ordered Cd0.4Hg0.4Zn0.2Se (space group R3m, no. 160) / PBEsol+D3(BJ) / calculated band gap 0.00 eV
YAu2In (space group Fm-3m), on the lattice of ZrAu2In / PBEsol+SOC / density of states within about 0.2 eV of the Fermi level 0.386 states/eV per atom
ordered Ga0.25Al0.75As0.5P0.25Sb0.25 (space group Pm, no. 6), under biaxial strain of +0.5% in the (001) plane / r2SCAN+D3(BJ) / calculated smallest direct gap 0.571 eV
Ni8AgAu (space group P2/m, no. 10) / GGA-PBEsol / magnetic moment 0.48 μB per atom
In2S (space group Cmcm, no. 63) / BEEF-vdW / calculated band gap 0.00 eV
Sc2Au3Zn (space group P-3m1) / r²SCAN / resistivity times mean free path, ρλ (along c) 9.809 10⁻¹⁶ Ω m²
chalcopyrite MgSiN2 (space group I-42d, no. 122) / HSE / calculated smallest direct gap 4.975 eV; vs lab value: MgSiN2 (Pna21): smallest direct gap = 6.35 eV (film, optical transmittance)
GaAl3BSb5 (space group R3m, no. 160) / GGA-PBEsol / volume 26.8 Å³ per atom
ordered In0.5Al0.5P0.25As0.75 (space group R3m, no. 160) / r2SCAN+D3(BJ) / volume 24.6 Å³ per atom
RaCd2Sb2 (space group P-3m1, no. 164), under 2 GPa pressure / PET-MAD-S 1.6 (machine-learned potential) / lowest optical phonon at the zone centre (negative if imaginary) 47.90 cm⁻¹
YNiAl (space group P-62m, no. 189) / LAK / volume 18.7 Å³ per atom
Ru2B (space group Pnnm, no. 58) / HSE / calculated band gap 0.00 eV
PdIn2 (space group I4/mcm), -1.6% biaxial strain in the (100) plane / GGA-PBEsol / volume 19.8 Å³ per atom
Fr3CsPt2H4 (space group Amm2, no. 38) / HSE / volume 28.2 Å³ per atom
Y3Pd2Al (space group P4/mmm, no. 123) / GGA-PBEsol / density of states within about 0.2 eV of the Fermi level 0.620 states/eV per atom / shear modulus (Hill average) 33.81 GPa / Young's modulus (Hill average) 89.48 GPa / elastic constant C11 124.0 GPa / elastic constant C12 67.73 GPa / elastic constant C13 68.57 GPa
AgCNS (space group C2/c), at 8 GPa / LDA / calculated smallest direct gap 1.844 eV
HfNi2Si2 (space group I4/mmm), -1% uniaxial strain along [001] / PBEsol+DMFT / largest lasting moment of a d shell in the paramagnet 0.051 μB / largest instantaneous moment of a d shell 0.962 μB / mass enhancement of the quasiparticles 1.126
Hf2ZrVN4 (space group P3m1) / HSE12 / density of states within about 0.2 eV of the Fermi level 0.289 states/eV per atom
ordered Ga0.2Al0.8As (space group I-4m2, no. 119) / r²SCAN / lattice constant a 4.015 Å / lattice constant c 28.36 Å / density 4.011 g/cm³ / mean distance to the nearest neighbour 2.457 Å
SrPtGe3 (space group I4mm, no. 107), under uniaxial strain of +2.4% in the [001] direction / HSE / volume 20.7 Å³ per atom
ordered Rb0.5K0.5NaS (space group P4mm, no. 99) / r2SCAN+D3(BJ)-ATM / highest zone-centre vibration of the computed cell 245.1 cm⁻¹ / energy of mixing from KNaS and RbNaS in the P4/nmm structure 4.422 meV/atom
BaAg2HfSeS3 (space group P1) / r²SCAN / mean electronic relative permittivity 6.054 / long-wavelength refractive index (mean over directions) 2.460
TaPt5 (space group C2/m, no. 12), under biaxial strain of +1.5% in the (001) plane / MACE-MPA-0 (machine-learned potential) / lowest optical phonon at the zone centre (negative if imaginary) 80.82 cm⁻¹
SrMgTl2Cl6 (space group R-3) / GGA-PBEsol / volume 28.1 Å³ per atom
ordered Al0.6In0.4P0.8Sb0.2 (space group P1, no. 1) / LDA (remark: doubtful: it includes the strain energy of another functional's geometry) / energy of mixing from In5P4Sb and Al5P4Sb in the I-4 structure 2.966 meV/atom
Ag2NaAsSe4 (space group I-4, no. 82) / r²SCAN / formation energy -0.31 eV per atom
ZrS2 (space group Fd-3m, no. 227) / GFN1-xTB (tight binding) / volume 24.7 Å³ per atom
TiNbAu (space group P4/nmm, no. 129), under 8 GPa pressure / SevenNet-l3i5 (machine-learned potential) / lowest optical phonon at the zone centre (negative if imaginary) 73.39 cm⁻¹
NbRuSi (space group P-6m2, no. 187), under biaxial strain of +1% in the (10-10) plane / HSE / calculated band gap 0.00 eV; vs lab value: unstrained NbRuSi (TiFeSi type, oI36, Ima2): band gap = 0 eV (a metal, no gap)
ScInSe2 (space group P6_3/mmc, no. 194), biaxially strained by +2% in the (0001) plane, cell otherwise fixed / evGW@r2SCAN / calculated smallest direct gap 2.593 eV
SnSi2Ge3N8 (space group Pm) / r²SCAN / volume 12.3 Å³ per atom
KZrF5 (space group Immm, no. 71) / LDA (remark: without LO-TO splitting) / highest zone-center phonon 620 cm⁻¹